| Crystal | Space group | Case | Functional | Remark | Result | experiment |
|---|---|---|---|---|---|---|
| C₆H₈N₃O₅Re | P1̄ | - | HSE06+D3(BJ) | - | computed Eg^dir 4.464 eV; G_Hill 6.14 GPa; Young's modulus (Voigt–Reuss–Hill average) 15.73 GPa; ν (Hill average) 0.281 | - |
| Zr₂SnS₆ | P3̄m1 | -3.6% (0001) biaxial strain | HSE06+D3 | - | computed Eg^dir 2.144 eV; directional harmonic mean hole mass ⟨1/mh*⟩⁻¹ 0.379 m_0; energy relative to the unstrained structure 33.50 meV/atom; average in-plane normal stress (+ tensile, − compressive) -6.715 GPa | - |
| GaInAl₂N₄ | C2/m | - | DD-r2SCANH | - | computed Eg^dir 3.861 eV | - |
| Be₂Zn₃Se₃Te₂ | R3m | - | evGW@r2SCAN | - | computed Eg^dir 2.488 eV | - |
| C₆H₁₂N₂O₄ | P1̄ | at p = 1 GPa | LC-ωPBE | - | computed Eg^dir 10.52 eV | - |
| NaPb₂GaO₄ | I4̄2m | cell parameters taken from NaCd₂GaO₄ | vdW-DF3-opt1 | - | computed Eg^dir 1.279 eV | - |
| Ti₃Si₄C₇ | R3m | +2.4% (0001) biaxial strain | TPSS | - | computed Eg^dir 1.244 eV | - |
| LiGaS2 | I-42d | - | HSE06 | - | computed Eg^dir 4.252 eV; directional harmonic mean hole mass ⟨1/mh*⟩⁻¹ 0.601 m_0 | LiGaS2 (orthorhombic Pna21): band gap = 4.15 eV (single crystal, optical absorption) |
| oxammite (C₂H₁₀N₂O₅) | - | +2.4% (100) biaxial strain | HSE06+D3 | - | computed Eg^dir 5.146 eV; energy relative to the unstrained structure 1.266 meV/atom; average in-plane normal stress (+ tensile, − compressive) 1.424 GPa | - |
| Te₂O₃F₂ | P1̄ | under uniaxial strain of +3.6% in the [100] direction | r2SCANh | - | computed Eg^dir 4.702 eV; median of the optical transition energies 8.244 eV | - |
| W2CrSe4Te2 | P3m1 | +1.5% biaxial strain in the (0001) plane, other dimensions held | HSE06 | - | computed Eg^dir 1.084 eV | - |
| PbZn₂O₃ | Immm | - | r2SCAN+D3(BJ) | - | computed Eg^dir 2.284 eV | - |
| Bi₂Ge₃O₉ | P6₃/m | -3.6% (112̄0) biaxial strain | LAK | - | computed Eg^dir 3.831 eV | - |
| GaAl₂Sb₃ | P3m1 | P3m1-ordered, unlike-pair fraction 17% | HSE06 | - | computed Eg^dir 1.055 eV; energy relative to the ordered P63mc structure -0.634 meV/atom | - |
| In6AlAs2P5 | Cm | - | B1WC | - | computed Eg^dir 1.346 eV | - |
| AgZnSbO₄ | I4̄ | cell parameters taken from AgZnAsO₄ | HSE06 | - | computed Eg^dir 2.129 eV | - |
| stannite Cu2CdGeSe4 | I-42m | -2.4% uniaxial strain along [110] | HSE06 | - | computed Eg^dir 0.857 eV | unstrained Cu2CdGeSe4 (α, stannite type, I-42m): band gap = 1.29 eV |
| Ga₇P₂As₃Sb₂ | Cm | at p = 0.5 GPa | WC | doubtful: the gap is so narrow that the bands may be crossed or inverted | computed Eg^dir 0.121 eV | - |
| Al7P6Sb | Cm | - | DSH | - | computed Eg^dir 1.356 eV | - |
| In₃GaAl₃P₇ | R3m | - | PBEsol | - | computed Eg^dir 1.061 eV | - |
| AsCl5 | P63/mmc | on the lattice of SbCl5 | PBE0 | - | computed Eg^dir 3.635 eV | - |
| CuAlOSe | P4/nmm | at 2 GPa | M11-L | - | computed Eg^dir 0.910 eV | - |
| yttrium disilicate | Fd3̄m | under uniaxial strain of -0.5% in the [110] direction | HSE12s | - | computed Eg^dir 7.181 eV | - |
| C₄H₅BrClN₃ | P1̄ | +4.5% (001) biaxial strain | rVV10 | - | computed Eg^dir 2.398 eV | - |